Computed values

With PBE+D3(BJ), we obtain for monoclinic S3Sb2 [No. 12] (biaxially strained by +1.5% in the (001) plane) a frequency of the lowest Γ-point optical mode (negative values denote imaginary frequencies) of 36.25 cm-1.
Calculations on cubic CCr3Nb3 [No. 227] with DFT (PBE) yield an a of 11.56 angstrom.
With DFT-LDA, we obtain for TiSiC2 [R3m] (+1.2% uniaxial strain along [0001]) a calculated min. direct gap of 1.290 eV.
With r2SCAN meta-GGA, we obtain for tetragonal GeO2 an average volume per atom of 9.3 Å³/atom. Measurements on it find a volume of 9.26 Å³/atom (diffraction).
Calculations on monoclinic MnRu3 [No. 10] (cell parameters taken from MnFe3) with DFT (PBE) yield a magnetic moment of 0.41 μB per atom.
With r2SCAN meta-GGA, we obtain for alpha-Ti (biaxially strained by +0.5% in the (0001) plane) a D(E) averaged from about 0.2 eV below to about 0.2 eV above EF of 0.906 states/eV per atom, an average Fermi velocity of 3.168 10⁵ m/s, a strain energy Es of 0.578 meV per atom and an avg. in-plane stress (+ = tension) of 1.089 GPa.
With rev-vdW-DF2, we obtain for trigonal Re4S3Te5 [No. 156] an average volume per atom of 22.0 Å³/atom.
Calculations on monoclinic GeHfIn4O14Si2 [No. 8] with rSCAN yield an electron effective mass m* of 0.36 mₑ.
Calculations on tetragonal HfN2Nb [No. 123] with DFT (PBEsol) yield a density ρ of 11.37 g/cm^3, a mean NN distance of 2.218 angstrom, an a of 3.137 angstrom, a c-axis length of 4.444 angstrom and an average of the 6 shortest interatomic distances from the Nb site of 2.219 angstrom.
With MACE-MPA-0 (machine-learned potential), we obtain for monoclinic Ge3O8Zr [No. 10] an average volume per atom of 10.6 Å³/atom.
With DFT (PBEsol), we obtain for orthorhombic B3Ga2P5 [No. 44] (+2.4% strain along the [001] axis, no transverse cell relaxation) a strain energy Es of 6.178 meV per atom and a uniaxial stress (tension positive) of 5.601 GPa.
With DFT (PBE), we obtain for zinc blende SeZn [No. 216] (biaxially strained by -4.5% in the (001) plane) (remark: doubtful) a mean electronic dielectric constant ε∞ of 7.409 and a long-wavelength index of refraction (isotropic average) of 2.722. Experiment gives unstrained SeZn (F-43m) an electronic permittivity of 6.2 and a refractive index of 2.4 (mean value).
Calculations on monoclinic CaO6V2 [No. 12] (external pressure of 6 GPa) with r2SCAN meta-GGA yield a hole conductivity effective mass (directional harmonic mean) of 2.034 mₑ.
With DFT (PBEsol), we obtain for VO2 [I4/mmm] a D(E) averaged from about 0.4 eV below to about 0.4 eV above EF of 0.480 states/eV per atom, an electron spin polarization in an energy window around EF of 52.46 % and a largest local magnetic moment (spin contribution) of 0.709 μ_B.
Calculations on cubic Ag3Zn [No. 221] with DFT (PBEsol) yield a density ρ of 10.10 g/cm^3, a mean NN distance of 2.828 angstrom, an a of 3.999 angstrom and an average of the 12 shortest interatomic distances from the Zn site of 2.828 angstrom.
Calculations on hexagonal Mo3ReS4Se4 [No. 187] (biaxially strained by +2% in the (0001) plane) with DFT (PBEsol) yield a D(E) averaged from about 0.4 eV below to about 0.4 eV above EF of 0.242 states/eV per atom.